Simulation summary

formula  space group  case  theory  remark  result  measured
InNbO4  Cmmm  -  PBE  -  mean electron mass 0.68 m_e  -
Mg3ZnO4  Pmmm  +2.25% shear strain between [001] and [100]  PBE+D3(BJ)  -  hole mass (harmonic mean over directions) 1.409 m_e  -
ordered SrTi0.5Zr0.5Se3  P4/mmm, No. 123  -  PBEsol  -  density 5.017 g/cm³; mean distance to the nearest neighbour 2.697 Å; lattice constant a 5.086 Å; lattice constant c 10.09 Å; mean distance from the Se site to its 2 nearest neighbours 2.536 Å  -
molybdenum diphosphide  C2/m, No. 12  -  LDA  -  density of states within about 0.2 eV of the Fermi level 0.251 states/eV per atom  -
Sr3CrGaO6  R-3c  -  PBE+U  -  lattice constant a 9.741 Å; lattice constant c 10.92 Å  -
lithium hexafluoroplatinate(IV)  P42/mnm, No. 136  +2% equibiaxial strain in (001)  PET-OMAD-S (machine-learned potential)  -  energy relative to the unstrained cell 2.575 meV/atom; mean in-plane stress, positive in tension 1.805 GPa  -
Hf2ZrSnO8  Pmm2, No. 25  -  rSCAN  -  mean electron mass 0.47 m_e  -
Hf3WCN3  P4mm, No. 99  -  PET-OMAD-S (machine-learned potential)  -  volume 11.2 Å³/atom  -
potarite (PdHg)  P4/mmm  +4.5% biaxial strain in the (001) plane  r2SCAN  -  volume 17.8 Å³/atom  unstrained PdHg (P4/mmm): volume = 16.95 Å³/atom (diffraction)
Cu2CdSnO4  C2/m  -2% biaxial strain in the (001) plane  PBEsol+U  -  volume 13.6 Å³/atom  -
germanium selenide  -  sheet, +1.5% in-plane biaxial strain  GLLB-SC  -  calculated smallest direct gap 1.712 eV  -
CuInAsCl  I212121  -  PET-MAD-S 1.6 (machine-learned potential)  without LO-TO splitting  top optical phonon 263 cm-1  -
Rb2CsScF6  I4/m, No. 87  +2.4% (110) biaxial strain, out-of-plane dimension fixed  LAK  -  mean electron mass 0.52 m_e  -
GaAl2As3  Imm2, No. 44  +2% equibiaxial strain in (001)  rev-vdW-DF2  -  calculated smallest direct gap 1.089 eV  -
CoZn  P-6m2, No. 187  +2.25% equibiaxial strain in (0001)  revPBE  doubtful  energy relative to the unstrained cell 10.55 meV/atom  -
palladosilicide (palladium silicide)  -  -2.4% uniaxial deformation along [1-100]  r2SCAN  -  density of states within about 0.2 eV of the Fermi level 0.207 states/eV per atom; energy relative to the unstrained cell 2.400 meV/atom; uniaxial stress, positive in tension -2.339 GPa  -
dimolybdenum carbide  Pbcn, No. 60  at 7.5 GPa  LDA  -  volume 11.7 Å³/atom  -
PbSi7C8  P3m1  -  PBE  -  volume 11.4 Å³/atom  -
wurtzite BeSe  P63mc  -  PBE+D3  doubtful  shear modulus (Hill average) 51.29 GPa; Young's modulus (Hill average) 136.4 GPa; elastic constant C11 203.9 GPa; elastic constant C12 103.5 GPa; elastic constant C13 83.94 GPa; elastic constant C33 248.6 GPa  -
Ga5AlN6  R3, No. 146  -  GFN1-xTB (tight binding)  -  elastic constant C44 41.65 GPa; Poisson's ratio (Hill average) 0.274; Vickers hardness (empirical estimate) 7.848 GPa; longitudinal speed of sound in a polycrystal 5.806 km/s; transverse speed of sound in a polycrystal 3.240 km/s; elastic Debye temperature 458.6 K  -
silicon carbide  P-6m2, No. 187  -  RPBE  doubtful: it includes the strain energy of another functional's geometry  energy relative to the P63mc (form 1) structure 1380 meV/atom  -
NaCuTiN2  P-4m2  -  HSE06  -  calculated smallest direct gap 2.561 eV  -
ordered SrZr0.5Ti0.5O3  Fm-3m, No. 225  -  LAK  -  mean electron mass 0.68 m_e  -
ZnSiN2  P3m1  +2.25% biaxial strain in the (0001) plane  PBE0@PBE  -  calculated smallest direct gap 2.550 eV  -
Au3Sn  P-6m2, No. 187  -  PBE  -  calculated band gap 0.00 eV  -
SiO2  P6422  -  PBEsol  -  volume 14.0 Å³/atom  volume = 13.23 Å³/atom (diffraction)
InGaS2  P-6m2  -3% uniaxial strain along [0001]  PBE+D3  -  energy relative to the unstrained cell 3.170 meV/atom; uniaxial stress, positive in tension -1.484 GPa  -
ZrGeSi2O8  C2  -  rigid-ion Morse (force field)  without LO-TO splitting  top optical phonon 1051 cm-1  -
trigonal Te  P3221  -0.8% biaxial strain in the (0001) plane  rev-vdW-DF2  without LO-TO splitting  top optical phonon 124 cm-1  unstrained Te (P3221): highest zone-centre phonon = 142 cm⁻¹ (Raman)
RuNbO4  Cmmm, No. 65  -  revPBE  -  net moment 0.07 μB/atom  -
ordered LiTa0.5Nb0.5O3  R3, No. 146  +1.6% uniaxial deformation along [0001]  PET-OMat-S+D3(BJ) (machine-learned potential)  -  energy relative to the unstrained cell 1.717 meV/atom; uniaxial stress, positive in tension 3.257 GPa  -
RbLi6BiO6  R-3m  -  PBEsol  -  hole mass (harmonic mean over directions) 1.635 m_e  -